{"compound": "ZnHgSe₂", "space_group": "R3m, #160", "method": "DFT (PBEsol)", "density [g/cm3]": 6.883, "⟨dNN⟩ [Å]": 2.499, "cell parameter a [Å]": 4.154, "lattice parameter c [Å]": 20.53, "mean distance d_avg of the 4 nearest atoms from the Hg site [Å]": 2.627}
{"compound": "Pb₄TeSe₃", "space_group": "Pm3̄m, #221", "method": "DFT (PBEsol)", "density [g/cm3]": 8.347, "⟨dNN⟩ [Å]": 3.096, "cell parameter a [Å]": 6.192, "mean interatomic distance between selenium and its 6 nearest neighbouring atoms [Å]": 3.096, "mean interatomic distance between tellurium and its 6 nearest neighbouring atoms [Å]": 3.096}
{"compound": "Ga2PSb", "space_group": "P-4m2", "method": "DFT (PBEsol)", "density [g/cm3]": 5.044, "⟨dNN⟩ [Å]": 2.458, "cell parameter a [Å]": 4.077, "lattice parameter c [Å]": 5.787, "mean distance d_avg of the 4 nearest atoms from the Ga site [Å]": 2.503}
{"compound": "Al₄SbAs₃", "space_group": "P4̄3m, #215", "method": "DFT (PBEsol)", "density [g/cm3]": 3.860, "⟨dNN⟩ [Å]": 2.499, "cell parameter a [Å]": 5.804, "mean interatomic distance between arsenic and its 4 nearest neighbouring atoms [Å]": 2.484, "mean interatomic distance between antimony and its 4 nearest neighbouring atoms [Å]": 2.606}
{"compound": "Sr₂PBr", "space_group": "R3̄m, #166", "method": "DFT (PBEsol)", "density [g/cm3]": 3.857, "⟨dNN⟩ [Å]": 3.059, "cell parameter a [Å]": 4.414, "lattice parameter c [Å]": 21.91, "mean distance d_avg of the 6 nearest atoms from the P site [Å]": 2.975}
{"compound": "delafossite YCuO2", "space_group": "R-3m", "method": "DFT (PBEsol)", "density [g/cm3]": 5.081, "⟨dNN⟩ [Å]": 1.922, "cell parameter a [Å]": 3.512, "lattice parameter c [Å]": 16.93, "mean distance d_avg of the 6 nearest atoms from the Y site [Å]": 2.268, "experiment": "a = 3.53, c = 17.13 Å (3-layer polytype, powder)"}
{"compound": "AlGaN₂", "space_group": "R3m, #160", "method": "DFT (PBEsol)", "density [g/cm3]": 4.737, "⟨dNN⟩ [Å]": 1.905, "cell parameter a [Å]": 3.139, "lattice parameter c [Å]": 15.38, "mean distance d_avg of the 4 nearest atoms from the N site [Å]": 1.922}
{"compound": "B2 MgLa", "space_group": "Pm-3m", "system": "+1% uniaxial strain along [001]", "method": "DFT (PBEsol)", "density [g/cm3]": 4.529, "⟨dNN⟩ [Å]": 3.388, "shortest center-to-vertex distance in the La coordination polyhedron [Å]": 3.388, "d_max from La to its first coordination shell [Å]": 3.388, "strain averaged over the two transverse directions [%]": -0.392}
{"compound": "IrCu₃", "space_group": "Pm3̄m, #221", "method": "r2SCAN meta-GGA", "density [g/cm3]": 12.94, "⟨dNN⟩ [Å]": 2.590, "cell parameter a [Å]": 3.663, "mean interatomic distance between iridium and its 12 nearest neighbouring atoms [Å]": 2.590, "mean interatomic distance between copper and its 12 nearest neighbouring atoms [Å]": 2.590}
{"compound": "Ga3AlSb4", "space_group": "R3m", "method": "DFT (PBEsol)", "density [g/cm3]": 5.221, "⟨dNN⟩ [Å]": 2.649, "cell parameter a [Å]": 4.334, "lattice parameter c [Å]": 42.42, "mean distance d_avg of the 4 nearest atoms from the Sb site [Å]": 2.653}
{"compound": "A15 SnV₃", "method": "DFT (PBEsol)", "density [g/cm3]": 7.667, "⟨dNN⟩ [Å]": 2.522, "cell parameter a [Å]": 4.900, "mean distance d_avg of the 12 nearest atoms from the Sn site [Å]": 2.739, "experiment": "a = 4.984 Å (A15)"}
{"compound": "zinc-blende gallium monophosphide", "system": "(001) biaxial strain, ε = +0.75%", "method": "DFT (PBEsol)", "density [g/cm3]": 4.123, "⟨dNN⟩ [Å]": 2.362, "shortest center-to-vertex distance in the P coordination polyhedron [Å]": 2.362, "d_max from P to its first coordination shell [Å]": 2.362, "out-of-plane strain ε⊥ for the (001) orientation [%]": -0.673, "experiment": "unstrained GaP (zincblende, F-43m): density 4138 kg/m³ (298 K)"}
{"compound": "Mg₂BaP₂", "space_group": "P3̄m1, #164", "method": "DFT (PBEsol)", "density [g/cm3]": 3.361, "⟨dNN⟩ [Å]": 2.745, "cell parameter a [Å]": 4.342, "lattice parameter c [Å]": 7.501, "mean distance d_avg of the 4 nearest atoms from the P site [Å]": 2.624, "experiment": "a = 4.367 Å (powder, Guinier X-ray diffraction)"}
{"compound": "antifluorite dipotassium telluride", "system": "(001) biaxial strain, ε = -1%", "method": "DFT (PBEsol)", "density [g/cm3]": 2.624, "⟨dNN⟩ [Å]": 3.484, "shortest center-to-vertex distance in the Te coordination polyhedron [Å]": 3.484, "d_max from Te to its first coordination shell [Å]": 3.484, "out-of-plane strain ε⊥ for the (001) orientation [%]": 0.801, "experiment": "unstrained K2Te (fluorite, Fm-3m): density 2.52 g/cm³ (pycnometric)"}
{"compound": "TaWC₂", "space_group": "P3m1, #156", "method": "r2SCAN meta-GGA", "density [g/cm3]": 12.11, "⟨dNN⟩ [Å]": 2.031, "cell parameter a [Å]": 3.286, "lattice parameter c [Å]": 5.704, "mean distance d_avg of the 4 nearest atoms from the Ta site [Å]": 2.073}
{"compound": "zinc-blende cadmium(II) selenide", "system": "uniaxial [001] strain of -1.6%", "method": "DFT (PBEsol)", "density [g/cm3]": 5.645, "⟨dNN⟩ [Å]": 2.635, "shortest center-to-vertex distance in the Se coordination polyhedron [Å]": 2.635, "d_max from Se to its first coordination shell [Å]": 2.635, "strain averaged over the two transverse directions [%]": 0.663, "experiment": "unstrained CdSe (sphalerite, F-43m): density 5.674 g/cm³"}
{"compound": "bcc calcium metal", "method": "DFT (PBEsol)", "density [g/cm3]": 1.648, "⟨dNN⟩ [Å]": 3.743, "cell parameter a [Å]": 4.323, "shortest interatomic distance involving Ca [Å]": 3.743, "experiment": "density 1.52 g/cm³ (bcc, 753 K), a = 4.48 Å (β, bcc, high-temperature phase)"}
{"compound": "SnSi₃", "space_group": "P4̄m2, #115", "method": "DFT (PBEsol)", "density [g/cm3]": 3.626, "⟨dNN⟩ [Å]": 2.433, "mean interatomic distance between tin and its 4 nearest neighbouring atoms [Å]": 2.557, "mean interatomic distance between silicon and its 4 nearest neighbouring atoms [Å]": 2.446}
{"compound": "MoTaN₂", "space_group": "P6̄m2, #187", "method": "DFT (PBEsol)", "density [g/cm3]": 12.31, "⟨dNN⟩ [Å]": 2.191, "cell parameter a [Å]": 2.891, "lattice parameter c [Å]": 5.683, "mean distance d_avg of the 6 nearest atoms from the Mo site [Å]": 2.190}
{"compound": "Heusler NbNi2Ga", "space_group": "Fm-3m", "method": "DFT (PBEsol)", "density [g/cm3]": 9.022, "⟨dNN⟩ [Å]": 2.558, "cell parameter a [Å]": 5.907, "mean distance d_avg of the 8 nearest atoms from the Nb site [Å]": 2.558, "experiment": "a = 5.958 Å (Cu2MnAl type)"}
{"compound": "3C-SiC", "space_group": "F-43m", "system": "+1% uniaxial strain along [110]", "method": "DFT (PBEsol)", "density [g/cm3]": 3.182, "⟨dNN⟩ [Å]": 1.891, "shortest center-to-vertex distance in the Si coordination polyhedron [Å]": 1.891, "d_max from Si to its first coordination shell [Å]": 1.898, "strain averaged over the two transverse directions [%]": -0.162, "experiment": "unstrained SiC (3C, F-43m): density 3.2 g/cm³ (300 K)"}
{"compound": "α-lithium magnesium nitride", "space_group": "F4̄3m, #216", "method": "DFT (PBEsol)", "density [g/cm3]": 2.456, "⟨dNN⟩ [Å]": 2.150, "cell parameter a [Å]": 4.965, "mean distance d_avg of the 4 nearest atoms from the Mg site [Å]": 2.150, "experiment": "a = 4.97 Å (filled zincblende); LiMgN (antifluorite type): density 2.41 g/cm³"}
{"compound": "Hf₂CN", "space_group": "P4/mmm, #123", "method": "DFT (PBEsol)", "density [g/cm3]": 13.52, "⟨dNN⟩ [Å]": 2.273, "mean interatomic distance between carbon and its 6 nearest neighbouring atoms [Å]": 2.274, "mean interatomic distance between nitrogen and its 6 nearest neighbouring atoms [Å]": 2.274}
{"compound": "Ni₄GeSi₃", "space_group": "R3, #146", "method": "DFT (PBEsol)", "density [g/cm3]": 7.045, "⟨dNN⟩ [Å]": 2.360, "cell parameter a [Å]": 6.363, "lattice parameter c [Å]": 7.899, "mean distance d_avg of the 13 nearest atoms from the Ni site [Å]": 2.588}
{"compound": "KSnP", "space_group": "P63/mmc", "method": "r2SCAN meta-GGA", "density [g/cm3]": 3.307, "⟨dNN⟩ [Å]": 3.014, "cell parameter a [Å]": 4.630, "lattice parameter c [Å]": 10.21, "mean distance d_avg of the 3 nearest atoms from the Sn site [Å]": 2.673}
{"compound": "LuRbS₂", "space_group": "R3̄m, #166", "method": "DFT (PBEsol)", "density [g/cm3]": 5.321, "⟨dNN⟩ [Å]": 2.832, "cell parameter a [Å]": 3.936, "lattice parameter c [Å]": 22.65, "mean distance d_avg of the 6 nearest atoms from the Lu site [Å]": 2.691, "experiment": "a = 3.991 Å (X-ray diffraction)"}
{"compound": "TiWN2", "space_group": "P-6m2", "method": "DFT (PBEsol)", "density [g/cm3]": 11.08, "⟨dNN⟩ [Å]": 2.139, "cell parameter a [Å]": 2.842, "lattice parameter c [Å]": 5.565, "mean distance d_avg of the 6 nearest atoms from the Ti site [Å]": 2.177}
{"compound": "ZrHfCSi", "space_group": "P4/mmm, #123", "method": "DFT (PBEsol)", "density [g/cm3]": 8.220, "⟨dNN⟩ [Å]": 2.496, "cell parameter a [Å]": 3.530, "lattice parameter c [Å]": 5.023, "mean distance d_avg of the 6 nearest atoms from the Si site [Å]": 2.501}
{"compound": "Hf2TaC3", "space_group": "P-3m1", "method": "DFT (PBEsol)", "density [g/cm3]": 13.53, "⟨dNN⟩ [Å]": 2.260, "cell parameter a [Å]": 3.213, "lattice parameter c [Å]": 7.881, "mean distance d_avg of the 6 nearest atoms from the Ta site [Å]": 2.239}
{"compound": "antiperovskite Ca₃NSb", "system": "uniaxial [001] strain of -1.6%", "method": "DFT (PBEsol)", "density [g/cm3]": 3.878, "⟨dNN⟩ [Å]": 2.583, "shortest center-to-vertex distance in the Ca coordination polyhedron [Å]": 2.363, "d_max from Ca to its first coordination shell [Å]": 2.408, "strain averaged over the two transverse directions [%]": 0.258}
{"compound": "rock-salt hafnium(III) nitride", "space_group": "Fm3̄m, #225", "system": "uniaxial [110] strain of -0.8%", "method": "DFT (PBEsol)", "density [g/cm3]": 14.07, "⟨dNN⟩ [Å]": 2.246, "shortest center-to-vertex distance in the Hf coordination polyhedron [Å]": 2.246, "d_max from Hf to its first coordination shell [Å]": 2.252, "strain averaged over the two transverse directions [%]": 0.223, "experiment": "unstrained HfN (cubic, Fm-3m): density 13.9 g/cm³"}
{"compound": "rock-salt CaSe", "space_group": "Fm-3m", "method": "DFT (PBEsol)", "density [g/cm3]": 3.914, "⟨dNN⟩ [Å]": 2.934, "cell parameter a [Å]": 5.868, "mean distance d_avg of the 6 nearest atoms from the Ca site [Å]": 2.934, "experiment": "density 3.82 g/cm³, a = 5.91 Å (host lattice for dilute Eu2+ doping)"}